Task: estimate the DFT-r2SCAN result for ZnCdMg$_{2}$SO$_{3}$ (No. 6).
Answer: calculated band gap 1.23 eV

Q: What does GW (G₀W₀@PBE) give for GaScAl2O6 (R3)?
A: The calculated band gap is 6.78 eV.

Q: What does HSE06@PBE give for the (100) orthorhombic PbCl$_{2}$ surface (7.5 Å film)?
A: The calculated band gap is 3.76 eV.
When bulk PbCl2 (orthorhombic, Pnma) is measured, the band gap is 4.86 eV (5 K, from n=1 and n=2 excitons, assumed hydrogenic, exciton series).

Q: What does optB86b-vdW give for Zr$_{2}$CSi (No. 26)?
A: The calculated band gap is 0.00 eV.

Q: What does DFT-PBE give for the (001) monoclinic ZrO$_{2}$ surface (No. 14) (10.4 Å film)?
A: The calculated band gap is 3.59 eV.
Experiment gives bulk ZrO2 (P21/c) a band gap of 5.5 eV.

Q: What does DFT-PBEsol give for a (001) slab of TaNb$_{4}$N$_{5}$ (tantalum niobium nitride) (No. 87) (4.3 Å film)?
A: The calculated band gap is 0.00 eV.

Q: What does DFT-PBEsol give for a (100) slab of Ag$_{2}$CuSn intermetallic (No. 11) (9.8 Å film)?
A: The calculated band gap is 0.00 eV.

Task: estimate the HSE06@PBE result for a two-dimensional crystal of BN (No. 42) (3 layers).
Answer: calculated band gap 5.13 eV
In the lab, BN (hexagonal, P63/mmc) shows a band gap of 5.9 eV (monolayer, 298 K, approximate value).

Task: estimate the DFT-r2SCAN result for the (100) θ-CuAl$_{2}$ surface (12.2 Å film).
Answer: calculated band gap 0.00 eV
Experimentally, bulk CuAl2 (CuAl2 type, I4/mcm) has a band gap of 0 eV (a metal, no gap).

Task: estimate the GW (G₀W₀@PBE) result for InGa$_{4}$P$_{5}$ (indium gallium phosphide) (No. 82).
Answer: calculated band gap 2.06 eV

Q: What does DFT-PBEsol give for ordered In0.5Ga0.5AlO3 (Pm)?
A: The calculated band gap is 2.44 eV.

Task: estimate the DFT-PBEsol result for HfTi$_{3}$N$_{2}$ (hafnium titanium nitride) (No. 38).
Answer: calculated band gap 0.00 eV

Task: estimate the DFT-r2SCAN result for MnCoFe$_{3}$Ni$_{3}$ intermetallic (No. 115).
Answer: calculated band gap 0.00 eV

Task: estimate the DFT-HSE06 result for low quartz (SiO$_{2}$).
Answer: calculated band gap 7.67 eV
Experiment gives it a band gap of 9.0 eV (quartz, approximate).

Q: What does DFT-PBEsol give for a (11$\bar{2}$0) slab of CdZnO$_{2}$ (cadmium zinc oxide) (No. 156) (10.1 Å film)?
A: The calculated band gap is 0.66 eV.

Q: What does DFT-HSE06 give for S (No. 154)?
A: The calculated band gap is 2.78 eV.
In experiments on S (native sulfur, Fddd), the band gap is 2.6 eV (approximate).